IrMn7 (Fm-3m, cubic), uniaxial strain ∥ [001]: +0.5% / PBEsol (remark: doubtful) / spin polarisation near the Fermi level: 6.47 %
BaMgAg2Ta2O8 (P-3, trigonal) / WC (remark: doubtful: it includes the strain energy of another functional's geometry) / formation energy: -2.2 eV per atom
Cu4Al4Se7S (Imm2) / WC / hole mass (harmonic mean over directions): 0.381 m_e
Cr5Te4 (I4/m, tetragonal), keeping the Ti5Te4 lattice / r2SCAN (remark: doubtful) / magnetic moment: 1.1 μB per atom
Rb2Se5 (C2/m) / HSE06 / mean distance from the Rb site to its 9 nearest neighbours: 3.636 Å
hcp Co (P6_3/mmc, hexagonal) / r2SCAN / transverse speed of sound in a polycrystal: 2.950 km/s / elastic Debye temperature: 448.4 K; vs expt.: transverse speed of sound 3.049 km/s (298 K), Debye temperature 443 K (0 to 4.5 K, calorimetric)
Ba2Au6In (Fm-3m, cubic) / vdW-DF-cx (remark: doubtful: it includes the strain energy of another functional's geometry) / formation energy: -0.5 eV per atom
ScRhSi (Pnma, orthorhombic) / PBEsol+DMFT / largest lasting moment of a d shell in the paramagnet: 0.008 μB / largest instantaneous moment of a d shell: 1.184 μB / mass enhancement of the quasiparticles: 1.028
Li2TiI6 (P-31m, trigonal) / r2SCAN-L (remark: doubtful: it includes the strain energy of another functional's geometry) / formation energy: -1.2 eV per atom
Y2TaNbO8 (P2, monoclinic) / r2SCAN / hole mass (harmonic mean over directions): 1.821 m_e / median energy of the optical transitions: 8.872 eV
Si5C3 (P-4m2), on the lattice of Ge5C3 / r2SCAN (remark: doubtful: the k-mesh, or the interpolation on it, may be too coarse) / density of states within about 0.2 eV of the Fermi level: 0.235 states/eV per atom
C20H14N2O2 (P-1, triclinic) / LDA / calculated smallest direct gap: 1.878 eV